* CrPd5S [P4/mmm, No. 123]: r2SCAN Vzz(Cr) -0.46 ×10²¹ V/m², Cr quadrupolar asymmetry parameter ηQ 0.00, Cr quadrupolar coupling constant CQ (absolute value) 1.67 MHz, highest ν_NQR(Cr) 0.835 MHz, Vzz(S) 1.48 ×10²¹ V/m², S quadrupolar asymmetry parameter ηQ 0.00
* C16H28N2O5 [P1, No. 1]: r2SCAN+rVV10 ⟨q_Bader⟩(C) 0.40 e, ⟨q_Bader⟩(H) 0.08 e, ⟨q_Bader⟩(O) -1.20 e, ⟨q_Bader⟩(N) -1.29 e
* Sr3Rh4Ga4 [I-43m, No. 217]: r2SCAN elastic constant C11 145 GPa, elastic constant C12 65.4 GPa, elastic constant C44 35.0 GPa
* Ta3RuRh2 [P4/mmm, No. 123]: r2SCAN theoretical E_gap with SO coupling 0.00 eV
* NbRh [Pmma]: r2SCAN CIELAB lightness L* 81, CIE a* 0.00, CIELAB yellow-blue coordinate b* 3, CIELAB chroma C* 3
* Sc3Co2Ge4 [C2/m, No. 12]: r2SCAN G-modulus 63.7 GPa, elastic modulus (E) 160 GPa, Poisson's ratio σ 0.26, mass density 6.09 g/cc, incompressibility K 110 GPa, AU 0.56
* ScNiIn5 [P4/mmm, No. 123]: r2SCAN Vzz(Sc) -0.30 ×10²¹ V/m², Sc quadrupolar asymmetry parameter ηQ 0.00, Sc quadrupolar coupling constant CQ (absolute value) 1.60 MHz, highest ν_NQR(Sc) 0.342 MHz
* AgIn2 [Fm-3m, No. 225]: r2SCAN shortest Ag–In bond length 2.86 Å
* CaB4S7 [Pmn21, No. 31]: r2SCAN Vzz(Ca) -0.77 ×10²¹ V/m², Ca quadrupolar asymmetry parameter ηQ 0.49, Ca quadrupolar coupling constant CQ (absolute value) 0.764 MHz, highest ν_NQR(Ca) 0.160 MHz
* LiCaBO3 [Pbca, No. 61]: r2SCAN ratio of bulk modulus to shear modulus 1.90, longitudinal acoustic velocity 7.44 km s⁻¹, transverse speed of sound 4.14 km s⁻¹, average sound speed v_avg 4.61 km s⁻¹, Debye temp. 631 K, κ_min 1.8 W m-1 K-1
* NdCoGe [P4/nmm, No. 129]: r2SCAN atomic volume 20.1 Å³ per atom [experimental value: volume = 19.38 Å³/atom (diffraction)]
* NbIrGa [P-62m, No. 189]: r2SCAN 400–700 nm absorption cross section per volume of a sphere in water in the small-particle limit 8.5 μm²/μm³, 700–1350 nm absorption cross section per volume of a sphere in water in the small-particle limit 2.8 μm²/μm³